DFT results

HfIn2 (#65), (010) surface, film thickness 13.5 Å by r2SCAN → surface energy 1.19 J m-2
Co2PtNi3Al6, (100) film, ~12 Å thick ({102} of the parent tetragonal lattice), outermost Co replaced by Cu by HSE06 → net magnetic moment μ 0.12 μB per atom
PtCu4 (#87), (001) surface, film thickness 5.5 Å by SOGGA → density of states within about 0.2 eV of the Fermi energy 0.370 states/eV per atom
Ge4SSe3 (#4), Cl dopant on a S site (ClS), 1 in every 4 substituted by HSE06 (remark: doubtful: it includes the strain energy of another functional's geometry) → substitutional energy 0.76 eV
Au2Ag4In3Sn (#38) by PET-OMat-S (machine-learned potential) → maximum zone-centre phonon frequency ω_max of the modelled cell 147.8 cm-1
Mo3B2 (#127), Cu dopant on a Mo site (CuMo) (12-fold site), 1 in every 18 substituted by SG4 (remark: doubtful) → substitutional energy 0.27 eV
KLiMnCl6 (#149) by r2SCAN → formation enthalpy -1.61 eV per atom
Sr2CoZnO2Se2 (#8), S dopant on an O site (SO) (next to 1 Zn), 1 in every 8 substituted by r2SCAN → length of lattice vector a 7.017 Å, cell parameter along the b axis 4.046 Å, unit cell dimension c 11.84 Å, mean separation between the doped site and its nearest neighbour (NN) 2.209 Å, per-atom volume change ΔV/V0 3.253 %
SrTa4O11 (#182), Ca dopant on a Ta site (CaTa) (site 2 of 2), 1 in every 8 substituted by PBEsol → total magnetization of the cell 3 Bohr magnetons, largest atomic spin magnetic moment 0.447 Bohr magnetons
HfSiC2 (#26), (010) surface, film thickness 12.4 Å by PET-OMat-S (machine-learned potential) → surface energy 1.85 J m-2
Rb2CdSnCl6 (#148), (10-10) surface, film thickness 6.6 Å by HSE06 → electron affinity 2.72 eV
WIr3Co2, (110) film, slab thickness of about 8 Å, indexed in the ordered cell, Co atoms nearest the surface replaced with Ru by HISS (remark: doubtful) → work function 4.69 eV
L11 PdAg (#166), neutral Ag-on-Pd antisite defect (AgPd), supercell of 32 atoms by PBEsol → density of states within about 0.4 eV of the Fermi energy 0.474 states/eV per atom
SrIrCoB2 (#119) by LDA → theoretical energy gap 0.00 eV
SnPbSi4Ge6 (C2) by GFN1-xTB (tight binding) → volume per atom 25.0 Å³ per atom
GaAl2P2Sb (I-4m2), Zn substituting for Al, 1 in 10 by DD-r2SCANH (remark: doubtful) → theoretical largest Eg near the Fermi energy 1.075 eV, total magnetization of the cell 0.000 Bohr magnetons, largest atomic spin magnetic moment 0.000 Bohr magnetons
perovskite SrIrO3, (100) surface, film thickness 11.2 Å by PBEsol (remark: doubtful: the cells may differ in a second way, such as a distortion that only some of them made, so their differences needn't come from the stated change) → surface energy 1.23 J m-2
MnCo2CuN (#10), Cr dopant on a Cu site (CrCu), 1 in every 6 substituted by HSE06 → density of states within about 0.4 eV of the Fermi energy 0.153 states/eV per atom, spin polarisation near the Fermi level -24.25 %, total magnetization of the cell 47.66 Bohr magnetons, largest atomic spin magnetic moment 3.922 Bohr magnetons
Nb2Mo2O11 (#166), sheet, 1L by optB86b-vdW → electron affinity 6.49 eV
CV2 (Pbcn) by PET-OMAD-S (machine-learned potential) → volume per atom 10.6 Å³ per atom [experiment: volume 10.99 Å³/atom (diffraction)]
LaMn2BSi2 (#123), Al dopant on a Si site (AlSi), 1 in every 8 substituted by r2SCAN → largest atomic spin magnetic moment 1.125 Bohr magnetons
MgMo4Ir5 (#123) by SOGGA → density of states within about 0.2 eV of the Fermi energy 0.537 states/eV per atom
benitoite-type BaSi4O9 by DD-r2SCANH → theoretical largest Eg near the Fermi energy 8.108 eV, theoretical HOMO-LUMO gap 8.108 eV
RbK2Bi (#187), (11-20) surface, film thickness 15.4 Å by HSE06 → electron affinity 2.49 eV